Simulation summary

Crystal; Symmetry; Case; measured; Method; Remark; Result
scandium indium gold oxide (ScInAu₂O₆); P2/m, #10; -; -; r2SCAN+rVV10; -; theoretical smallest direct gap 0.976 eV
ZnGa4As4S; R3m; -; -; DFT-PBEsol; -; formation energy -0.40 eV per atom
Rh5Cd; P4/mmm; +2.4% uniaxial strain along [110]; -; r2SCAN+rVV10; -; "density of states within about 0.2 eV of the Fermi level 1.278 states/eV per atom; energy relative to the unstrained cell 6.641 meV/atom; uniaxial stress, positive in tension 5.988 GPa"
PtZnSi₄N₄; P4₂/mcm, #132; -; -; DFT-PBEsol; -; electron effective mass 1.37 electron masses
Mg-Pb compound MgPb₅; P-62m, #189; -; -; SevenNet-0 (machine-learned potential); -; volume 30.4 Å³ per atom
Mg-Pd-Sn compound Mg₅PdSn; P4/mmm, #123; -; -; HISS; -; volume 21.2 Å³ per atom
Mg-Pt-In compound MgPt₂In; I4/mmm, #139; -3% (001) biaxial strain; -; DFT-r2SCAN; without LO-TO splitting; highest zone-center phonon 308 cm⁻¹
Ta-Au compound TaAu₂; P2₁/m, #11; -; -; DFT-r2SCAN; -; "lattice constant a 4.206 Å; lattice constant b 4.084 Å; lattice constant c 6.413 Å; density 18.35 g/cm³; mean distance to the nearest neighbour 2.850 Å; mean distance from Au to its 12 nearest neighbours 2.910 Å"
barium magnesium thallium chloride (BaMgTl₂Cl₆); R-3, #148; -; -; GAM; -; static dielectric constant 12.5
silver aluminum sulfide (AgAlS₂); P3m1, #156; -; volume = 18.14 Å³/atom (diffraction); DFT-r2SCAN; -; volume 18.3 Å³ per atom
FeRh2In; P4/mmm; at 6 GPa; -; TASK; -; magnetic moment 1.16 μB per atom
ScSeCl; F-43m; -; -; DFT-PBEsol; doubtful; static dielectric constant 30.2
CsNa2RhCl6; R-3; -; -; DFT (LDA); -; volume 28.2 Å³ per atom
beryllium cadmium zinc sulfide (Be₂CdZn₂S₅); R3m, #160; at 4 gigapascals; -; DFT-r2SCAN; -; "lattice constant a 3.650 Å; lattice constant c 45.91 Å; density 3.964 g/cm³; mean distance to the nearest neighbour 2.185 Å; shortest distance from Be to its first shell of neighbours 2.048 Å; longest distance from Be to its first shell of neighbours 2.195 Å"
Fe-Ni-Ga compound Fe₅NiGa₂; I4/mmm, #139; -3% (100) biaxial strain; -; DFT-HSE06; -; "density of states within about 0.2 eV of the Fermi level 0.333 states/eV per atom; spin polarisation near the Fermi level -28.77 %; largest spin moment on one atom 3.036 μB; energy relative to the unstrained cell 38.67 meV/atom; mean in-plane stress, positive in tension -8.529 GPa"
BeZn₃Se₂Te₂; Pmm2, #25; -; -; DFT-PBEsol; -; volume 23.6 Å³ per atom